Simulation summary

When Cu12Zn6ZrGe5Se24 (space group C2) is calculated with HSE, the calculated band-gap energy is 1.02 eV.
When Rh2(TeO3)3 (space group Pnma) is calculated with r²SCAN, the calculated band-gap energy is 1.50 eV.
We ran HSE on CsGdIn7Ga3Te12 (space group I222) and found that its calculated band-gap energy is 0.62 eV.
We ran r²SCAN on Lu2Hf3 (space group P2/m) and found that its calculated band-gap energy is 0.00 eV.
When CuAl2PN4 (space group Pmn21) is calculated with an optimally tuned hybrid with spin-orbit coupling, the calculated band-gap energy is 4.54 eV.
When Tl3MgCdTa3O14 (space group R-3m) is calculated with DD-RSH-CAM with spin-orbit coupling, the calculated band-gap energy is 2.21 eV.
When Sn2(BF4)F3 (space group C2/m) (spin-restricted) is calculated with r2SCAN+rVV10, the calculated band-gap energy is 4.62 eV.
When RbBa2IO6 (space group R-3) is calculated with HSE, the calculated band-gap energy is 4.65 eV.
We ran r2SCAN+rVV10 on zirconium silicon telluride (space group P4/nmm) and found that its calculated band-gap energy is 0.00 eV.
We ran GGA-PBEsol on ZrSnO4 (space group P21212) and found that its calculated band-gap energy is 3.10 eV.
When Rb3K3Sn2O3I4 (space group P-3m1) is calculated with HSE, the calculated band-gap energy is 3.36 eV.
We ran HSE on lithium fluoride (space group Pnma) and found that its calculated band-gap energy is 10.69 eV. In the lab, LiF (Fm-3m) shows a band gap of 13.6 eV (direct, at zone centre).
We ran HSE on K2UW2O10 (space group Pnma) and found that its calculated band-gap energy is 4.04 eV.
We ran r²SCAN on ZrCuHg (space group Pnma) and found that its calculated band-gap energy is 0.00 eV.
We ran HSE on NaLi10Ca4NbSi4S20 (space group I222) and found that its calculated band-gap energy is 2.56 eV.
We ran HSE on K3AgMg4(AsO4)2(PO4)2·4H2O (space group P1) and found that its calculated band-gap energy is 4.74 eV.
We ran r2SCAN+rVV10 on ordered Ga0.25Al0.75Sb (space group R3m) and found that its calculated band-gap energy is 0.97 eV.
We ran HSE on ZnBe2S3 (space group Fdd2) and found that its calculated band-gap energy is 4.09 eV.
We ran HSE on LaZnSbO (space group R-3m) and found that its calculated band-gap energy is 0.88 eV.
We ran HSEsol on Pm30SnN30S (space group R-3) (remark: 4f levels left out) and found that its calculated band-gap energy is 0.00 eV.
When AgUVO6 (space group P21/c) is calculated with HSE, the calculated band-gap energy is 3.04 eV.
When (NO2)PF6 (space group Cmmm) is calculated with HSE06+D3, the calculated band-gap energy is 5.58 eV.
When Th3ZrO8 (space group Pm-3m) is calculated with HSE, the calculated band-gap energy is 5.12 eV.
We ran DD-r2SCANH with spin-orbit coupling on epsilon-indium monoselenide (space group P-6m2) and found that its calculated band-gap energy is 1.24 eV. As measured, InSe (P-6m2) has a band gap of 1.31 eV (4 K, near-band-edge photoluminescence peak).
We ran DD-r2SCANH with spin-orbit coupling on BaSr2Ge3O9 (space group P-1) and found that its calculated band-gap energy is 6.83 eV.
We ran HSE06+D3 on ordered Mg0.8Cd0.2Te (space group I-4) and found that its calculated band-gap energy is 3.14 eV.
When MoGaAl (space group P3212) is calculated with r²SCAN, the calculated band-gap energy is 0.00 eV.
We ran r²SCAN on Mo2AlC MAX phase (space group P63/mmc) and found that its calculated band-gap energy is 0.00 eV.
When La2YO3 (space group P-3m1) is calculated with r²SCAN, the calculated band-gap energy is 0.00 eV.
We ran HSE on GaTe (space group Cmc21) and found that its calculated band-gap energy is 1.92 eV. When GaTe (C2/m) is measured, the band gap is 1.69 eV (298 K).
We ran HSE06+D3 on MnSnSb2 (space group I-42d) and found that its calculated band-gap energy is 1.19 eV.
We ran HSE on Cs2ZnGeS4 (space group C2) and found that its calculated band-gap energy is 4.00 eV.